DFT results

As measured, BaRuO3 (Pm-3m) has a saturation moment per atom of 0.16 μB (3C cubic perovskite).
Task: estimate the PBEsol result for cubic perovskite barium ruthenate in Pm-3m.
Answer: net moment 0.2 μB per atom

Experimentally, ZrO2 (Fm-3m) has a band gap of 5.8 eV (cubic fluorite, indirect).
Q: What does HSE06@PBE give for c-zirconia?
A: The calculated band gap is 5.4 eV.

Q: What does rSCAN give for SiSe2 (silicon diselenide) in P3121 (remark: doubtful: it includes the strain energy of another functional's geometry)?
A: The energy relative to the P6222 structure is -150.6 meV/atom.

Experimentally, Co (Fm-3m) has a Young's modulus of 199.7 GPa (β (fcc), 298 K) and a C11 of 225 GPa (298 K). Experimentally, Co (P63/mmc) has a shear modulus of 75 GPa.
Task: estimate the optB86b-vdW result for fcc cobalt.
Answer: density of states within about 0.2 eV of the Fermi level 1.175 states/eV per atom, mean Fermi velocity 3.645 10⁵ m/s, spin polarisation near the Fermi level -74.45 %, shear modulus (Hill average) 110.5 GPa, Young's modulus (Hill average) 286.3 GPa and elastic constant C11 320.1 GPa

Q: What does SevenNet-0 (machine-learned potential) give for Ga4AsSb3 in R3m?
A: The energy of formation is -0.2 eV per atom.

Q: What does revPBE give for Zr2NiAuIn in Cmmm (remark: without LO-TO splitting)?
A: The top optical phonon is 255 cm⁻¹.

Q: What does PBEsol give for Pb2ZrSnO6 in I4mm?
A: The mean electron mass is 0.32 electron masses.

Q: What does MACE-MPA-0 (machine-learned potential) give for Cu2InAlO4 in P2/m (-1.6% biaxial strain in the (001) plane)?
A: The energy relative to the unstrained cell is 5.094 meV/atom and the mean in-plane stress, positive in tension is -4.260 GPa.

Task: estimate the rev-vdW-DF2 result for Ge8SSe7 in Pm (+2.4% shear strain between [010] and [100]).
Answer: mean distance to the nearest neighbour 2.565 Å, shortest distance from S to its first shell of neighbours 2.442 Å and longest distance from S to its first shell of neighbours 2.517 Å

Q: What does PBE give for Rb2PtS2 in Immm (+3% biaxial strain in the (001) plane)?
A: The calculated band gap is 1.1 eV.

Q: What does PBEsol give for Mn2Te3 in R-3c (+0.8% biaxial strain in the (0001) plane) (remark: doubtful)?
A: The lattice constant c is 17.12 Å and the longest distance from Te to its first shell of neighbours is 2.652 Å.

Experimentally, ZnCO3 (R-3c) has a static permittivity of 9.5 (smithsonite).
Task: estimate the PBEsol result for calcite-type zinc carbonate.
Answer: static permittivity 10